DFT results

Crystal  Symmetry  Case  measured  Method  Theoretical band gap [eV]
CsCuS3Zr  Cmcm  structure relaxed at the r²SCAN level  band gap = 1.42 eV (diffuse reflectance)  PBE0  2.21